First-principles data

Crystal	Symmetry	System	Method	Remark	Result	measured
W7VN8	P3m1	-	SevenNet-0 (machine-learned potential)	-	elastic constant C44 87.39 GPa; Poisson's ratio (Hill average) 0.359; longitudinal speed of sound in a polycrystal 6.125 km/s; transverse speed of sound in a polycrystal 2.875 km/s; elastic Debye temperature 444.7 K	-
GaNaCs2Cl6	P4/mmm	-	PET-OMat-S (machine-learned potential)	without LO-TO splitting	top optical phonon 399 cm⁻¹	-
AlGa2N3	P3m1	-	GLLB-SC	-	hole mass (harmonic mean over directions) 0.520 m_e	-
K3NbO8	I-42m	-	PBE	-	volume 16.0 Å³ per atom	-
In2Pd2AuNi	P3m1	-	PBEsol	-	density of states within about 0.2 eV of the Fermi level 0.439 states/eV per atom	-
WHf2SiO8	I-4m2	-	r²SCAN	-	computed band gap 0.00 eV	-
AlBNAs	P3m1	-	LAK	-	computed band gap 0.00 eV	-
WSSe	-	sheet	HSE06@PBE	doubtful	electron affinity 3.63 eV	-
TaN	P63mc	-	LAK	-	density of states within about 0.2 eV of the Fermi level 0.146 states/eV per atom	-
rutile SnO2	P42/mnm	-	r²SCAN	-	lowest optical phonon at the zone centre (negative if imaginary) 118.7 cm⁻¹	-
AlGa2LuO6	Cm	-	PBEsol	-	volume 11.4 Å³ per atom	-
Bi2Mg2Cd	P-3m1	-	PBEsol	-	lowest optical phonon at the zone centre (negative if imaginary) 47.80 cm⁻¹	-
Al3PAs2	Imm2	-	PBE	without LO-TO splitting	top optical phonon 408 cm⁻¹	-
Ba2TaRuO6	P4/mmm	-3% uniaxial strain along [100]	rev-vdW-DF2	-	net moment 0.00 μB per atom	-
Al2InLuO6	Cm	using the ScInAl2O6 cell parameters	PBEsol	-	mean distance to the nearest neighbour 1.827 Å; mean distance from the Lu site to its 6 nearest neighbours 2.164 Å	-
zincblende GaAs	-	-	GFN1-xTB (tight binding)	without LO-TO splitting	top optical phonon 213 cm⁻¹	highest zone-centre phonon 269 cm⁻¹ (far-infrared ellipsometry)
Al2PbS4	Cccm	-1% isotropic strain within the (001) plane	PBEsol	-	longest distance from Al to its first shell of neighbours 2.288 Å; strain normal to the (001) plane 0.782 %	-
KSbO2S	P4mm	sheared by +4.5% between the [001] and [110] axes	PBE	-	mean distance to the nearest neighbour 2.237 Å; shortest distance from K to its first shell of neighbours 2.756 Å; longest distance from K to its first shell of neighbours 2.827 Å	-
Ruddlesden–Popper Sn2Ba3O7	-	-	PBE	doubtful	hole mass (harmonic mean over directions) 1.441 m_e	-
NaCsCl2	R-3m	-1.5% isotropic strain within the (0001) plane	PW91	-	computed band gap 4.66 eV	-
PtSn2TiS8	P2/m	-	PBE+D3(BJ)	-	shortest distance from Pt to its first shell of neighbours 2.400 Å; longest distance from Pt to its first shell of neighbours 2.400 Å	-
AlNi	Amm2	starting from the Pm structure	revPBE	-	energy of formation -0.45 eV per atom	AlNi (Pm-3m): formation enthalpy -132.6 kJ/mol (solution calorimetry)
NiAs-type RhBi	P63/mmc	-	LDA (VWN)	-	density of states within about 0.2 eV of the Fermi level 0.680 states/eV per atom; mean Fermi velocity 6.198 10⁵ m/s	-
SnTaTe4	-	two-dimensional structure	PBEsol	-	work function 4.93 eV	-